Simulation summary

| Formula | Symmetry | Case | Functional | Result | lab value |
|---|---|---|---|---|---|
| ordered In0.5Ga1.5O3 | Cm, monoclinic | uniaxial [010] strain of +1.5% | DFT (PBE) | unit cell dimension a 12.70 angstrom; b-axis length 3.225 angstrom; cell parameter along the c axis 6.007 angstrom; mass density 5.817 g cm⁻³; average nearest-neighbor distance ⟨dNN⟩ 1.913 angstrom; minimum first-shell coordination distance d_min of O 1.844 angstrom | - |
| cesium tin(IV) iodide double perovskite | - | +0.75% isotropic strain within the (001) plane | PET-MAD-S 1.6 (machine-learned potential) | average volume per atom 45.1 Å3/atom | unstrained Cs2SnI6 (Fm-3m): volume = 43.67 Å³/atom (293 K, diffraction) |
| S5SeZn6 | P3m1, trigonal | +1.5% isotropic strain within the (0001) plane | DFT (PBEsol) | calculated electronic band gap 1.54 eV | - |
| GeSi15 | Amm2 | +1% biaxial strain in the (010) plane | DFT (r2SCAN) | directional harmonic mean hole mass ⟨1/mh*⟩⁻¹ 0.214 m0; ΔE vs. the undeformed cell 2.718 meV atom⁻¹; mean biaxial stress (tension positive) 2.144 GPa | - |
| AlN6Sc2Y3 | P3m1, trigonal | - | PET-OMAD-S (machine-learned potential) | min. optical phonon freq. at Γ (imag. as negative) 86.49 1/cm | - |
| ordered Si0.5Ge0.5 | Pmm2, orthorhombic | +2.4% isotropic strain within the (001) plane | vdW-DF | calculated Eg (direct) 0.271 eV | - |
| InN2Y | P4/mmm, tetragonal | +2% isotropic strain within the (001) plane | PET-OMat-S (machine-learned potential) | average volume per atom 14.4 Å3/atom | - |
| CSiTa2 | Pmmn, orthorhombic | at p = 3 GPa | LDA (VWN) | D(E) averaged from about 0.2 eV below to about 0.2 eV above EF 0.518 states/eV per atom | - |
| NaS4Sb2Tl | C2/m, monoclinic | - | DFT (PBEsol) | calculated electronic band gap 0.24 eV | - |
| In6S2Se3Te | - | 2D slab | DFT (PBE) | calculated Eg (direct) 1.513 eV | - |
| disilicon dinitride oxide | Cmc2_1, orthorhombic | +1% isotropic strain within the (001) plane | DFT (PBE) | directional harmonic mean hole mass ⟨1/mh*⟩⁻¹ 2.083 m0; ΔE vs. the undeformed cell 2.577 meV atom⁻¹; mean biaxial stress (tension positive) 3.494 GPa | - |
| AlLa2O6Ru | P4/mmm, tetragonal | - | MACE-MPA-0 (machine-learned potential) | average volume per atom 11.9 Å3/atom | - |
| InAlO3 | P63/mmc | -0.75% biaxial strain in the (0001) plane | PET-OMAD-S (machine-learned potential) | ΔE vs. the undeformed cell 1.353 meV atom⁻¹; mean biaxial stress (tension positive) -2.674 GPa | - |
| ordered Ge0.5Si0.5O2 | P2_1/c, monoclinic | uniaxial [001] strain of -1% | DFT (PBEsol) | calculated electronic band gap 2.57 eV | - |
| Mo3PtS8 | P-6m2, hexagonal | - | r2SCAN+rVV10 | D(E) averaged from about 0.4 eV below to about 0.4 eV above EF 0.229 states/eV per atom | - |
| α-lithium iodate | - | +2% isotropic strain within the (0001) plane | PW91 | ΔE vs. the undeformed cell 3.679 meV atom⁻¹; mean biaxial stress (tension positive) 2.276 GPa | - |
| Bi2Ni2SrTi | R3m, rhombohedral | +1.6% equibiaxial strain in (0001), other strain components zero | DFT (PBEsol) | ΔE vs. the undeformed cell 5.821 meV atom⁻¹; mean biaxial stress (tension positive) 2.763 GPa | - |
| Al3Sn | I4/mmm | - | PET-OMat-S (machine-learned potential) | min. optical phonon freq. at Γ (imag. as negative) 78.42 1/cm | - |
| Ba2ZnN2 | I4/mmm | - | hybrid DFT (HSE06) | calculated Eg (direct) 1.258 eV | - |
| N3Nb2Ti | P-3m1, trigonal | - | SevenNet-l3i5 (machine-learned potential) | elastic stiffness coefficient c44 113.1 GPa; polycrystalline Poisson's ratio ν (Hill average) 0.356; longitudinal wave velocity of the polycrystalline aggregate 7.358 km s⁻¹; transverse elastic wave velocity in the polycrystal 3.481 km s⁻¹; θD from the mean sound velocity 531.0 K | - |
| 1T-HfS2 | P-3m1 | +1% biaxial strain in the (0001) plane, other dimensions held | PBE+D3(BJ) | average nearest-neighbor distance ⟨dNN⟩ 2.549 angstrom; minimum first-shell coordination distance d_min of Hf 2.549 angstrom; first-shell Hf bond distance (max.) 2.549 angstrom | - |
| SnPtS4 | P-3m1 | +1% biaxial strain in the (0001) plane | r2SCAN+rVV10 | average volume per atom 21.1 Å3/atom | - |
| CaHfPd10 | P6/mmm | - | PET-OMat-S (machine-learned potential) | E_f -0.30 eV per atom | - |
| R8 silicon | - | +2% isotropic strain within the (0001) plane | DFT (PBE) | ΔE vs. the undeformed cell 8.453 meV atom⁻¹; mean biaxial stress (tension positive) 3.638 GPa | - |